Calculated properties

With revPBE+D3, we obtain for rock-salt lithium chloride (Fm3̄m, No. 225) an E_form of -2.0 eV per atom. In experiments on LiCl (Fm-3m), the formation enthalpy is -408.8 kJ/mol, or -2.118 eV/atom (cubic, 298 K). With RPBE, we obtain for hexagonal Pd₂Ge (P6̄2m, No. 189) a cell volume per atom of 16 Å³ per atom. Calculations on potassium tetracyanocadmate (Fd3̄m, No. 227) with HSEsol yield an elastic modulus C33 of 22.0 GPa, an elastic modulus C44 of 2.9 GPa and an elastic modulus C66 of 2.9 GPa. Calculations on tetragonal barium tungstate with AM05 yield a cell volume per atom of 17 Å³ per atom. Calculations on monoclinic Cu2GeS3 (Cc) with r²SCAN0 yield a calculated smallest direct gap of 2.36 eV. Experimentally, Cu2GeS3 (Cc) has a band gap of 1.59 eV (exciton photoluminescence). With B3LYP, we obtain for NaCl-type gadolinium arsenide a cell volume per atom of 27 Å³ per atom. When GdAs (Fm-3m) is measured, the volume is 25.08 Å³/atom (diffraction). Calculations on KAsSe₂ (Cc, No. 9) (on the r2SCAN+rVV10 structure) with HSE06 with spin-orbit coupling yield a calculated electronic band gap of 2.2 eV. Calculations on A15 Nb3Al (Pm-3n) with BEEF-vdW yield a Nb spin moment of 0.00 Bohr magnetons. With hybrid DFT (HSE06), we obtain for Cu₁₂Sb₄S₁₃ tetrahedrite an E_form of -0.3 eV per atom. In the lab, it shows a formation enthalpy of -929 kJ/mol (at 298 K, by electromotive force measurements). Calculations on BiCu₃O₂(SeO₃)₂Cl francisite with hybrid DFT (HSE06) yield a unit-cell parameter a of 6.364 angstrom, a b of 9.674 angstrom and a c lattice constant of 7.364 angstrom. Experiment gives it a = 6.354, b = 9.63, c = 7.22 Å (diffraction, on the paper's own axes). Calculations on spinel mercury chromium selenide with optB88-vdW yield an E_form of -0.4 eV per atom. With DFT-PBE, we obtain for Tl₄Nb₂S₁₁ (P1̄, No. 2) a cell volume per atom of 28 Å³ per atom. As measured, Tl4Nb2S11 (P-1) has a volume of 25.44 Å³/atom (diffraction). With B3LYP, we obtain for pentatitanium trisilicide (P6₃/mcm, No. 193) a B0 of 143 GPa. In the lab, Ti5Si3 (P63/mcm) shows a bulk modulus of 140 GPa (single crystal, Hill average of elastic constants measured by resonance). Calculations on tetraberyllium boride (P4/nmm, No. 129) with HSEsol yield a unit-cell parameter a of 3.331 angstrom and a c lattice constant of 6.986 angstrom. Experiment gives it a = 3.38, c = 7.06 Å (295 K). With hybrid DFT (HSE06), we obtain for cubic boron arsenide a cell volume per atom of 14 Å³ per atom. As measured, BAs (F-43m) has a volume of 13.63 Å³/atom (diffraction). Calculations on pyrite-type manganese ditelluride with HSEsol (remark: in its own antiferromagnetic order) yield a magnetization M of 0.0 μ_B/atom. With BLYP, we obtain for tetragonal bismuth oxybromide (remark: it relaxed far from the starting structure) an E_form of -1.1 eV per atom. As measured, it has a formation enthalpy of -297 kJ/mol. With revPBE, we obtain for hcp technetium (P6₃/mmc, No. 194) a cell volume per atom of 15 Å³ per atom. In experiments on it, the volume is 14.30 Å³/atom (diffraction). Calculations on Heusler Ni₂HfAl (Fm3̄m, No. 225) with optB88-vdW yield a unit-cell parameter a of 6.078 angstrom. As measured, it has a = 6.08 Å. Calculations on Pd2HfGa (Fm-3m) with r²SCAN-L yield an E_form of -0.7 eV per atom. Calculations on Mn2O3 (Pbca) with hybrid DFT (HSE06) yield a calculated electronic band gap of 2.2 eV. As measured, Mn2O3 (ζ, perovskite, P-1) has a band gap of 0.45 eV (direct). With DFT (r2SCAN), we obtain for Na3AlF6 (P21/c) (on the r2SCAN+D4 structure) (remark: of the electrons alone, at long wavelengths) a refractive index of 1.36 and an optical anisotropy Δn of 0.00149. In experiments on it, the refractive index is 1.338 and the size of the birefringence is 0.001 (cryolite, single crystal, at 589 nm). Calculations on thenardite (sodium sulfate) with DFT (r2SCAN) yield a cohesive energy E_coh of 4.32 eV per atom. In the lab, it shows a cohesive energy of 2877.2 kJ/mol (enthalpy of atomisation at 298 K). Calculations on Cs₄Ge(P₂Se₆)₂ (Pca2₁, No. 29) with DFT-PBE (remark: it relaxed far from the starting structure) yield a cell volume per atom of 36 Å³ per atom. Experimentally, it has a volume of 32.01 Å³/atom (293 K, diffraction).